formula	space group	case	method	remark	highest optical phonon frequency at Γ [cm^-1]	experimental value
RhCu5	Cmmm, no. 65	sheared by +5.4% between the [100] and [001] axes	PET-MAD-S 1.6 (machine-learned potential)	without LO-TO splitting	266	-
Heusler FeCo2Ge	Fm-3m	+1.6% uniaxial strain along [111]	DFT (PBEsol)	without LO-TO splitting	255	-
Zr3Cu2	I4/mmm	-	DFT (PBEsol)	without LO-TO splitting	230	-
Bi2AsN	P4/mmm	-	optB88-vdW	without LO-TO splitting	136	-
Ba2AlTaO6	Fm-3m, no. 225	at p = 10 GPa	r2SCAN meta-GGA	without LO-TO splitting	840	-
BaMg2AgGa	I4mm, no. 107	-	DFT (PBEsol)	doubtful: it relaxed to a cell whose proportions differ from the given one's by over 8%; without LO-TO splitting	227	-
Ti2RuZn	P4/mmm, no. 123	[001] axis strained uniaxially by -1%	HSE06 hybrid DFT	without LO-TO splitting	321	-
Mg2PbGeP4	I-4	on the lattice of Mg2PbGeAs4	DFT (PBEsol)	without LO-TO splitting	316	-
Ti2IrSi2	Immm, no. 71	-	DFT (PBEsol)	without LO-TO splitting	525	-
Ag2H6As2IBr	Pm, no. 6	-	r2SCAN meta-GGA	without LO-TO splitting	2256	-
OF2	I41/amd, no. 141	-	PET-OMat-S+D3(BJ) (machine-learned potential)	without LO-TO splitting	946	-
SrSiO3	Pm-3m	-	r2SCAN meta-GGA	without LO-TO splitting	633	-
wurtzite MgS	P63mc	started as wurtzite	PET-OMAD-S (machine-learned potential)	without LO-TO splitting	335	MgS (Fm-3m): highest zone-centre phonon 240 cm⁻¹ (infrared spectroscopy)
BaAuAs	P-6m2	-	PET-OMat-S (machine-learned potential)	without LO-TO splitting	129	-
Sr8RuPt3	Pm-3m, no. 221	-	r2SCAN meta-GGA	without LO-TO splitting	150	-
Sc2RuIn	P4/mmm, no. 123	-	HSE06 hybrid DFT	without LO-TO splitting	308	-